First-principles data

Formula & Symmetry & System & Method & Average volume per atom [Å³ per atom] & lab value \\
\hline
Co4 Hf1 Si4 Zr1 & C2/m, No. 12 & biaxial ε$_∥$ = -0.8%, (001) plane & PET-OMat-S (machine-learned potential) & 13 & - \\
Hf1 O8 Si2 Zr1 & I-4m2, No. 119 & +3% uniaxial deformation along [001] & PBE & 11 & - \\
Ge1 Si1 & P6$_3$/mmc, No. 194 & - & r2SCAN & 18 & - \\
P1 Sb1 Sc1 V1 & P6$_3$mc, No. 186 & - & PET-MAD-S 1.6 (machine-learned potential) & 19 & - \\
Cu1 In1 & R-3m, No. 166 & - & r2SCAN & 18 & - \\
Ag1 Ga1 Se1 Te1 & P4mm, No. 99 & - & PET-OMat-S (machine-learned potential) & 24 & - \\
C1 N2 Ti3 & Immm, No. 71 & - & PET-OMat-S (machine-learned potential) & 10 & - \\
NbN & Fm-3m & - & PBE & 11 & volume 10.57 Å³/atom (diffraction) \\
Al1 As1 Ga1 Sb1 & R3m, No. 160 & biaxial ε$_∥$ = +0.8%, (0001) plane & MACE-MPA-0 (machine-learned potential) & 27 & - \\
Mo2 Se1 Te3 & P3m1, No. 156 & +1.5% uniaxial deformation along [11-20] & rev-vdW-DF2 & 24 & - \\
cubic perovskite PbZrO$_3$ & - & - & PBEsol & 14 & PbZrO3 (Pbam): volume 14.25 Å³/atom (300 K, diffraction) \\
Cd1 Hg1 S5 Zn3 & R3m, No. 160 & biaxial ε$_∥$ = +0.8%, (0001) plane & WC & 22 & - \\